Computed values

rhombohedral GaTiCl6 in R3, #146
functional: DFT-LDA
volume per atom: 22 Å3/atom

hexagonal tantalum nitride in P-62m, #189
functional: PW91
volume per atom: 12 Å3/atom
measured: volume = 11.34 Å³/atom (diffraction)

α-molybdenum disilicide in I4/mmm, #139, -2% isotropic strain within the (110) plane
functional: CHGNet 0.3.0 (machine-learned potential)
volume per atom: 13 Å3/atom
measured: unstrained MoSi2 (I4/mmm): volume = 13.42 Å³/atom (diffraction)

trigonal In4As3Sb in P3m1, #156
functional: DFT (PBE)
volume per atom: 31 Å3/atom

trigonal Ga2In2Se3Te in P3m1, #156, +0.5% isotropic strain within the (0001) plane
functional: PBE+D3(BJ)
volume per atom: 28 Å3/atom

cubic Hf2BiKO6 in Fm-3m, #225
functional: DFT-LDA
volume per atom: 13 Å3/atom

orthorhombic Ag8S in Immm, #71, Imm2 before geometry optimization
functional: GFN1-xTB (tight binding)
volume per atom: 20 Å3/atom

tetragonal TiZr2HfO8 in I-4, #82
functional: SevenNet-l3i5 (machine-learned potential)
volume per atom: 11 Å3/atom

hexagonal tungsten disulfide in P6_3/mmc, #194, +3% axial strain in the [1-100] direction
functional: DFT-LDA
volume per atom: 17 Å3/atom
measured: unstrained WS2 (P63/mmc): volume = 17.68 Å³/atom (diffraction)

orthorhombic AlGaO3 in Pmn2_1, #31, -0.5% isotropic strain within the (001) plane
functional: MACE-MPA-0 (machine-learned potential)
volume per atom: 15 Å3/atom

LaInGa in P-6m2, +1.5% biaxial strain in the (10-10) plane
functional: DFT (PBEsol)
volume per atom: 26 Å3/atom

hexagonal Hf3Si3N8 in P-6, #174
functional: DFT (PBE)
volume per atom: 14 Å3/atom

AlB2-type YB2 in P6/mmm
functional: r2SCAN meta-GGA
volume per atom: 12 Å3/atom
measured: volume = 12.12 Å³/atom (diffraction)

MnSe in P63/mmc
functional: DFT (PBEsol)
volume per atom: 18 Å3/atom
measured: MnSe (P63mc): volume = 24.70 Å³/atom (diffraction)

monoclinic FeBaPO5 in C2, #5
functional: PBE+U
volume per atom: 15 Å3/atom

WTi3O8 in P2/m, at 2.5 GPa
functional: DFT (PBEsol)
volume per atom: 10 Å3/atom

cubic Bi2Hg3 in Pn-3m, #224
functional: DFT (PBEsol)
volume per atom: 33 Å3/atom

GeSi2C2Sn in P3m1, +1.2% biaxial strain in the (0001) plane
functional: PET-MAD-S 1.6 (machine-learned potential)
volume per atom: 16 Å3/atom

hexagonal CrTiP in P-62m, #189, under 5 GPa pressure
functional: PET-MAD-S 1.6 (machine-learned potential)
volume per atom: 12 Å3/atom
measured: CrTiP (P-62m) at ambient pressure: volume = 12.96 Å³/atom (diffraction)

monoclinic AlFeCrSb in P2_1, #4, -2% axial strain in the [001] direction
functional: DFT (PBE)
volume per atom: 15 Å3/atom

HfTi3O8 in C2/m
functional: PET-OMat-S+D3(BJ) (machine-learned potential)
volume per atom: 11 Å3/atom

rhombohedral AlScGa2O6 in R3, #146, R3 ordered phase, 75% dissimilar pairs
functional: SevenNet-0 (machine-learned potential)
volume per atom: 10 Å3/atom

tetragonal TiZrBa2O6 in P4/mmm, #123, under 8 GPa pressure
functional: r2SCAN+SOC
volume per atom: 13 Å3/atom

orthorhombic W3NbSe8 in Imm2, #44, under 4 GPa pressure
functional: GFN1-xTB (tight binding)
volume per atom: 17 Å3/atom